Calculated properties

r²SCAN predicts that monoclinic AgSbSeO2F6 [#14] has a volume of 15.5 Å³ per atom. r2SCAN+rVV10 predicts that δ-TaN (nonmagnetic calculation) has a volume of 10.6 Å³ per atom. Measurements on TaN (P6/mmm) find a volume of 11.28 Å³/atom (diffraction). r²SCAN predicts that tetragonal ScHf4NbSi4 [#83] has a volume of 17.7 Å³ per atom. r2SCAN+rVV10 predicts that orthorhombic RuAs3O7 [#63] has a volume of 12.5 Å³ per atom. r2SCANh predicts that monoclinic Cu4ScAl3(SO4)8 [#12] has a volume of 12.9 Å³ per atom. r²SCAN predicts that cubic U4Ir7Ge6 [#229] has a volume of 17.6 Å³ per atom. r²SCAN gives orthorhombic BaAg2GeS4 [#23] a volume of 23.9 Å³ per atom. As measured, BaAg2GeS4 (I-42m) has a volume of 23.36 Å³/atom (diffraction). r²SCAN predicts that orthorhombic CaPrAlO4 [#63] has a volume of 11.9 Å³ per atom.